Ca2O8Rh3 (No. 12)
functional: r2SCAN
electron DOS effective mass: 10 mₑ
effective density of states in the conduction band at 300 K: 8e+20 per cm³
energy difference from the first conduction band to the next with the same spin: 0.01 eV
valence-band hole effective mass: 4.1 mₑ
valence band DOS mass: 6.1 mₑ
effective valence band density of states (300 K): 3.8e+20 per cm³

Cu2MnSe4Si (No. 121)
functional: r2SCAN
C11: 91.0 GPa
C12: 61.3 GPa
C13: 55.8 GPa
C33: 86.4 GPa
C44: 34.3 GPa
C66: 36.2 GPa

Br6Rb2SnSr (No. 14)
functional: r2SCAN+rVV10
mean Rb Bader volume: 29.2 Å^3
mean Sr Bader volume: 19.3 Å^3
mean Sn Bader volume: 23.2 Å^3
mean Br Bader volume: 43.7 Å^3

PdS2 (C2/m)
functional: r2SCAN+rVV10 shifted to the HSE06 gap
long-wavelength refractive index: 3.74
high-frequency dielectric constant ε∞: 14.0
n at 589 nm: 4.14
zero-frequency electronic birefringence Δn(0): 1.014
optical birefringence at 589 nm: 1.632
photon energy at which the direct absorption coefficient reaches 1 μm⁻¹: 1.11 eV

Pd2RuTi3 (No. 123)
functional: r2SCAN
Ti 3d electron count per atom (filled states): 2.8
EF-referenced center of mass of the occupied Ti 3d partial DOS: -2.36 eV
Ru 4d electron count per atom (filled states): 7.4
EF-referenced center of mass of the occupied Ru 4d partial DOS: -3.29 eV
Pd 4d electron count per atom (filled states): 9.2
EF-referenced center of mass of the occupied Pd 4d partial DOS: -3.95 eV

C14H12IN3O6 (P-1)
functional: r2SCAN+rVV10
cell volume per atom: 11 Å3/atom

CaLaS2 (No. 123)
functional: r2SCAN
ρ × λ (worst axis): 21.6 ×10⁻¹⁶ Ω m²

Cs2PdPoO6 (P-3m1)
functional: r2SCAN with spin–orbit coupling
r²SCAN energy gap with spin-orbit interaction: 2.18 eV

Sr5Ag2O8 (I4/mmm)
functional: r2SCAN
hole effective mass in the ab plane: 4.0 mₑ
hole effective mass along [001]: 2.9 mₑ

Mn5O12Sn (No. 12)
functional: r2SCAN+U+rVV10 shifted to the HSE06 gap
photon energy at which the direct absorption coefficient reaches 1 μm⁻¹: 3.27 eV
theoretical absorption onset energy minus bandgap: 0.24 eV
photon energy at which the direct absorption coefficient reaches 10 μm⁻¹: 3.51 eV
direct-transition absorption coefficient α(589 nm): 0.00 per μm
ideal solar cell efficiency for a 0.5 μm thick absorber with direct absorption only: 2.3 %

FeO4V2 (No. 88)
functional: r2SCAN+U
cell volume per atom: 11 Å3/atom
measured: FeO4V2 (Fd-3m): volume 10.79 Å³/atom (diffraction)

C2CaLaNi8 (No. 191)
functional: r2SCAN
remark: metallic, and in good metals electrons carry most of the heat
Pugh ratio (K/G): 2.82
longitudinal acoustic velocity: 5.52 km s⁻¹
transverse acoustic velocity: 2.71 km s⁻¹
mean sound velocity vm: 3.04 km s⁻¹
Debye temp.: 393 K
lower limit of lattice thermal conductivity: 1.1 W/mK

AlAu4CuZn2 (No. 166)
functional: r2SCAN
mean Cu Bader volume: 11.6 Å^3
mean Au Bader volume: 20.8 Å^3
mean Zn Bader volume: 11.1 Å^3
mean Al Bader volume: 6.5 Å^3

AuRh2Se4 (No. 227)
functional: r2SCAN
average QTAIM charge of Au: 0.07 e
average QTAIM charge of Rh: 0.33 e
average QTAIM charge of Se: -0.18 e

α-MoO4Zn
functional: r2SCAN
C45: 0.8 GPa
C46: -1.9 GPa
C56: -3.3 GPa

GaPTe2Y4 (No. 10)
functional: r2SCAN+rVV10
nearest-neighbour bond length d(Y–P): 2.84 angstrom
nearest-neighbour bond length d(Y–Ga): 2.86 angstrom
nearest-neighbour bond length d(Y–Te): 3.09 angstrom

BiO3Y (No. 15)
functional: r2SCAN shifted to the HSE06 gap
nb(589 nm): 2.12
n at 589 nm along the indicatrix axis 11° from the crystallographic c axis: 2.17
n(589 nm) at 29° from the a axis: 2.18

ScYZn17 (No. 160)
functional: r2SCAN
principal EFG component Vzz at the Y site: 0.29 ×10²¹ V/m²
electric field gradient asymmetry η at the yttrium nucleus: 0.00
principal EFG component Vzz at the Sc site: -0.19 ×10²¹ V/m²
electric field gradient asymmetry η at the scandium nucleus: 0.00
absolute value of the nuclear quadrupole coupling constant of scandium: 1.02 MHz
frequency of the uppermost Sc NQR line: 0.219 MHz

AlO28S8Sr2 (No. 14)
functional: r2SCAN
cell volume per atom: 14 Å3/atom

K2NiF6 (Fm-3m)
functional: r2SCAN+U
K 3p electron count per atom (filled states): 6.0
occupied K 3p band centre relative to the VBM: -8.85 eV
Ni 3d electron count per atom (filled states): 7.7
occupied Ni 3d band centre relative to the VBM: -3.16 eV
F 2p electron count per atom (filled states): 5.6
occupied F 2p band centre relative to the VBM: -1.29 eV

F7Lu2Tl (No. 65)
functional: r2SCAN
Lu 4f electron count per atom (filled states): 14
occupied Lu 4f band centre relative to the VBM: -0.61 eV
F 2p electron count per atom (filled states): 5.6
occupied F 2p band centre relative to the VBM: -2.42 eV

O6TiV2 (No. 12)
functional: r2SCAN+U
splitting between the top valence band and the next same-spin band: 0.01 eV

CuLaPdSb2 (No. 129)
functional: r2SCAN
ε2^inter(0.5 eV): 70
ε2^inter(0.75 eV): 33
ε2^inter(1 eV): 26
ε2^inter(1.25 eV): 18
ε2^inter(1.5 eV): 20
ε2^inter(2 eV): 18

Ga3Ni2RuSc3 (No. 189)
functional: r2SCAN
bulk modulus B0: 126 GPa